Experimentally, MoO3 (Pnma) has a = 13.86, b = 3.697, c = 3.962 Å (diffraction, on the paper's own axes).
Task: estimate the r²SCAN+rVV10 result for α-molybdenum trioxide.
Answer: lattice constant a 13.77 Å, lattice constant b 3.677 Å and lattice constant c 3.907 Å

Task: estimate the HSE06 result for a Si atom occupying an O lattice site (Si_O) (next to 1 In and 2 Ta) in wolframite-type indium tantalate (1 of 16 replaced).
Answer: lattice constant a 4.732 Å, lattice constant b 6.046 Å, lattice constant c 5.377 Å, mean distance from the doped site to its 3 nearest neighbours 2.222 Å and change in volume per atom 6.104 %